First-principles data

## orthorhombic intermetallic Ba₃Sr₂Pd(100) surface (Immm), thickness t = 8.7 Å
HSE06 hybrid DFT results
remark: doubtful: it includes the strain energy of another functional's geometry
E_surf: 0.4 J/m^2

## Zn4As5P3 (P1)
HSE06 hybrid DFT results
remark: doubtful
orientationally averaged effective hole mass (harmonic average): 0.645 m_0

## SnGeBi2Se5 (Cm), (010) surface, 8.7 Å film
r2SCAN meta-GGA results
CBM depth below vacuum: 4.3 eV

## trigonal iron silicide Fe₅Si (P3̄m1)
HSE06 hybrid DFT results
computed E_gap: 0.0 eV

## trigonal BaTiAs₂O₈ (P3̄), N_O (4-fold site), 1 out of 24
DFT (PBEsol) results
computed max. energy gap near E_F: 1.585 eV
computed HOMO-LUMO gap: 0.000 eV

## orthorhombic yttrium silver silicide YAgSi (Pnma)
PET-MAD-S 1.6 (machine-learned potential) results
minimum optical phonon frequency ω_min at the Γ point (imaginary modes negative): 74.12 1/cm

## monoclinic lithium iron tungsten oxide LiFeW₂O₈ (C2/c), Ti_Fe, 1 out of 4
r2SCAN meta-GGA results
remark: not the ground state
lattice parameter along the a axis: 9.305 Å
lattice parameter b: 11.46 Å
c: 4.902 Å
average nearest-neighbor distance at the 6-coordinate dopant site: 1.977 Å
volume change per atom: 0.449 %

## MoPt₂Si₂Ge, (010) slab, roughly 9 angstroms thick, using the ordered phase's crystallographic axes
DFT (PBEsol) results
lattice parameter along the a axis: 3.512 Å
lattice parameter b: 5.517 Å
mean nearest-neighbour (NN) spacing: 2.429 Å
distance between the outermost atomic planes: 7.759 Å

## SrAgCrSe3 (P21/m)
r2SCAN meta-GGA results
lattice parameter along the a axis: 7.667 Å
lattice parameter b: 3.991 Å
c: 9.313 Å

## inverse Heusler Mn2CoGe (F-43m)
DFT (PBEsol) results
remark: doubtful
spectral reflectance at 589 nm: 66.32 %
n at 589 nm: 4.824
k at 589 nm: 4.835
n at 193 nm: 1.721
k at 193 nm: 1.936

## intermetallic V₂MnPd₈, (100) slab, slab thickness of about 13 Å, indexed in the ordered cell, Pd atoms nearest the surface replaced with Au
DFT (PBEsol) results
remark: doubtful
mean nearest-neighbour (NN) spacing: 2.578 Å
distance between the outermost atomic planes: 11.95 Å
separation between a replacement atom and the closest atom in the rest of the thin film: 2.692 Å

## cubic intermetallic TiV₃ (Fm3̄m), v_Ti⁰, V-rich case, periodic cell with 32 atoms
DFT-LDA results
remark: doubtful: it includes the strain energy of another functional's geometry
defect formation energy: 2.7 eV

## trigonal Pd₂TeSe₆(0001) surface (P3̄1m), thickness t = 9.7 Å
r2SCAN meta-GGA results
computed E_gap: 0.0 eV

## Mg2SeS (P-4m2)
MS1 results
average volume per atom: 25 Å³ per atom

## tetragonal iridium copper oxide IrCuO₄ (I4₁md)
MACE-MPA-0 (machine-learned potential) results
average volume per atom: 11 Å³ per atom

## cubic intermetallic TiIrCo₄ (F4̄3m), Cu_Co, 1 out of 16
DFT (PBEsol) results
substitution energy: 0.4 eV

## orthorhombic intermetallic V₃W₃Mo₂ (Immm)
r²SCAN-L results
remark: doubtful: it includes the strain energy of another functional's geometry
formation energy per atom: -0.1 eV atom⁻¹

## monoclinic intermetallic NbMo₅ (C2/m), Ta_Nb, 1 out of 6
DFT (PBEsol) results
substitution energy: -0.1 eV

## monoclinic niobium vanadium carbide Nb₄VC₅(110) surface (C2/m), thickness t = 11.8 Å
HSEsol results
remark: doubtful: it includes the strain energy of another functional's geometry
E_surf: 3.4 J/m^2

## rhombohedral thallium tin chloride TlSnCl₃ (R3̄), In_Sn, 1 out of 6
HSE06 hybrid DFT results
computed max. energy gap near E_F: 1.507 eV
computed HOMO-LUMO gap: 1.145 eV
M_tot per cell: 1 μ_B
highest spin magnetic moment among all atomic sites: 0.400 μ_B

## Ti4S6TeSe (Cm)
optB88-vdW results
remark: doubtful: it includes the strain energy of another functional's geometry
formation energy per atom: -1.5 eV atom⁻¹

## orthorhombic lithium tin oxide Li₂SnO₃(100) surface (Cmc2₁), thickness t = 5.0 Å
HSE06@PBE results
ionization energy: 7.5 eV

## monoclinic yttrium scandium indium nitride Y₃Sc₂InN₆ (C2/m), Hf_Y (site 1 of 2), 1 out of 9
HSE06 hybrid DFT results
computed max. energy gap near E_F: 1.566 eV
computed HOMO-LUMO gap: 0.000 eV

## orthorhombic intermetallic Ag₆ZnSn₂ (Immm), V_Ag⁰ (10-fold site), 27-atom host supercell, chemical potentials taken from the elemental phases
r²SCAN+rVV10 results
defect formation energy: 0.7 eV

## ThCr2Si2-type BaRu₂As₂ (I4/mmm)
r2SCAN meta-GGA results
lattice parameter along the a axis: 4.165 Å
c: 12.40 Å
theoretical density: 7.557 g/cm³
mean nearest-neighbour (NN) spacing: 2.632 Å
min. internuclear distance: 2.418 Å
expt.: a = 4.152, c = 12.25 Å (ThCr2Si2-type tetragonal, 300 K, powder XRD)

## tetragonal calcium platinum silicide CaPt₄Si₂ (P4₂/mnm), Hf_Ca, 1 out of 4
r2SCAN meta-GGA results
substitution energy: 0.9 eV

## trigonal scandium nickel gallium silicide Sc₃NiGa₃Si₂ (P31m), V_Ga⁰, 27-atom supercell
TM results
average DOS within approximately ±0.4 eV of the Fermi level: 0.420 states/eV per atom

## tetragonal intermetallic Ag₂Al₅ (I4/mmm), Nᵢ⁰, 35-atom supercell
r²SCAN+rVV10 results
average DOS within approximately ±0.4 eV of the Fermi level: 0.327 states/eV per atom

## orthorhombic ZnSiO₃ (Ibam), Ga_Si, 1 out of 8
r2SCAN meta-GGA results
M_tot per cell: 1 μ_B
highest spin magnetic moment among all atomic sites: 0.374 μ_B

## orthorhombic intermetallic TaW₃(010) surface (Immm), thickness t = 6.7 Å
HISS results
E_vac − E_F: 5.0 eV

## tetragonal copper iron tin sulfide Cu₂FeSnS₄ (P4̄2m)
HSE06 hybrid DFT results
highest spin magnetic moment among all atomic sites: 3.499 μ_B

## LaNi6Ge4 (P-6m2), neutral Ge vacancy (10-fold site), 33-atom cell, from the pure elements
r2SCAN meta-GGA results
defect formation energy: 2.0 eV